Within r2SCAN+rVV10, orthorhombic RuTe2 is found to have a density of 8.62 g/cm³, an energy above competing phases of -413 meV/atom and a cohesive energy of 4.31 eV/atom. In experiments on RuTe2 (pyrite, Pa-3), the density is 9.066 g/cm³.

Within PBEsol, AcCuO3 (actinium copper oxide) (Pm-3m, cubic) is found to have a logarithmic mean energy of the phonons that couple of 38.2 meV and a product of λ and the phonons' mean square energy of 527 meV².

Within r2SCAN+rVV10, intermetallic IrPtBe3 (I4mm, tetragonal) is found to have a density of 13.19 g/cm³, an energy above competing phases of 1 meV/atom, a cohesive energy of 5.74 eV/atom and a states at Fermi level of 0.13 per eV per atom.

intermetallic ZrRuRhSn (F-43m, cubic) was studied in r2SCAN, where its magnetic moment equals 0.2 μB per atom.

Within r2SCAN, ZnGa2Se4 (P-42c) is found to have a formation energy of -0.8 eV per atom.

BaPb3Sn2 (P-3m1) (wavelength: 689, thickness: 10) was studied in r2SCAN, where its least plasma energy over polarisations equals 2.72 eV, its ratio of the second-greatest to the greatest of the three principal plasma energies equals 1, its reflectance at 689 nm equals 66 %, its plasmonic quality −ε1/ε2 at 689 nm equals 0.30, its lightness L* equals 87 and its redness a* equals -1.

intermetallic Ac3Ga (Cmcm, orthorhombic) was studied in PBE, where its volume equals 38 Å³ per atom.

Within vdW-DF-cx, TaW2Te6 (tantalum tungsten telluride) (Cm, monoclinic) is found to have a calculated band gap of 0.0 eV.

Within HSE06, CaGeP2S6 (R3, rhombohedral) is found to have a calculated least direct gap of 2.95 eV.

BaCdTiSe4 (barium cadmium titanium selenide) (I-4, tetragonal) was studied in r2SCAN, where its calculated band gap equals 1.2 eV.

Within HSE06, SrBrCl (Pnma, orthorhombic) is found to have a calculated band gap of 5.9 eV.

Within r2SCAN, Pb2GaNbO6 (lead gallium niobium oxide) (R3m, rhombohedral) is found to have a formation energy of -2.1 eV per atom.

TlSn4SbO12 (P21212, orthorhombic) was studied in r2SCAN, where its density equals 7.54 g/cm³, its energy above competing phases equals 37 meV/atom and its cohesive energy equals 4.50 eV/atom.

RbAlF4 (rubidium aluminum fluoride) (Ima2, orthorhombic) was studied in r2SCAN, where its volume equals 15 Å³ per atom. As measured, RbAlF4 (P4/mbm) has a volume of 13.84 Å³/atom (diffraction).

VReO6 (P1) was studied in r2SCAN, where its density equals 5.32 g/cm³ and its cohesive energy equals 5.63 eV/atom.

Within r2SCAN, Th2TiOsIr2Al8 (Cmcm) is found to have a formation energy of -0.8 eV per atom.

InTi4N3 (indium titanium nitride) (P63/mmc, hexagonal) was studied in PBEsol, from the Fermi surface, where its mean plasma frequency equals 1.74 eV.

Within r2SCAN+rVV10, RbAu3Se2 (rubidium gold selenide) (P-3m1, trigonal) is found to have a density of 8.29 g/cm³, an energy above competing phases of 24 meV/atom and a cohesive energy of 3.38 eV/atom.

Li2Si2O5 (Ccc2) was studied in r2SCAN, Reuss's bound at 300 K, where its Reuss bulk modulus at 300 K by r2SCAN equals 77 GPa.

NdLuO2Br2 (P4/nmm) (temperature: 300) was studied in r2SCAN+rVV10, where its lattice thermal conductivity in its best direction at 300 K by the Boltzmann equation in r2SCAN equals 5.41 W/(m K), its mean lattice thermal conductivity with one isotope of each element at 300 K by the Boltzmann equation in r2SCAN equals 3.81 W/(m K), its share of the heat-carrying phonons' scattering that is by four-phonon collisions at 300 K by the Boltzmann equation in r2SCAN equals 14 % and its free path beyond which half of the heat is carried at 300 K by the Boltzmann equation in r2SCAN equals 6.9 nm.

chalcopyrite ZnGeAs2 (I-42d, tetragonal) was studied in r2SCAN+rVV10, where its volume equals 22 Å³ per atom. When it is measured, the volume is 22.40 Å³/atom (diffraction).

Within r2SCAN, α-cristobalite AlPO4 is found to have a density of 2.30 g/cm³, an energy above competing phases of 7 meV/atom and a cohesive energy of 5.91 eV/atom. As measured, it has a density of 2.28 g/cm³ (orthorhombic (pseudotetragonal), calculated from X-ray cell).

Within r2SCAN+rVV10 with independent particles and HSE06's gap, where absorption reaches 1 per μm, Li2MgZnN2 (R3m) is found to have a photon energy at which absorption reaches 1 per μm of 2.70 eV.

Within r2SCAN, intermetallic LiMg (Fd-3m, cubic) is found to have a shear modulus of 11.5 GPa and a Young's modulus of 30.1 GPa.

Ga4GeSiS4 (R3m, rhombohedral) was studied in r2SCAN, where its magnetic moment equals 0.0 μB per atom.

NH4OF5 (C2, monoclinic) was studied in r2SCAN, where its volume equals 11 Å³ per atom.

WReTe2 (tungsten rhenium telluride) (P-6, hexagonal) was studied in r2SCAN+rVV10 (remark: the magnetic order is undecided), where its largest atomic moment equals 0.14 μB, its magnetisation equals 0.02 T, its size of the spin polarisation at Fermi level equals 4 % and its lead of parallel spins over the best other order equals 3 meV per magnetic atom.

Nb12SnGe2Te (Fm-3, cubic) was studied in r2SCAN, where its calculated band gap equals 0.0 eV.

Within r2SCAN, NaMo6Te8 (sodium molybdenum telluride) (R-3, rhombohedral) is found to have a magnetic moment of 0.0 μB per atom.

Within r2SCAN, of the electrons alone, at long wavelengths, IrSbAs (P21/c, monoclinic) is found to have a refractive index of 4.356 and a birefringence of 0.357.

Within r2SCAN, TlScO2 (thallium scandium oxide) (Pmmn, orthorhombic) is found to have a formation energy of -2.6 eV per atom.

Within PBEsol, intermetallic Li2TbTl (Fm-3m, cubic) (remark: 4f moments left out) is found to have a magnetic moment of 0.0 μB per atom.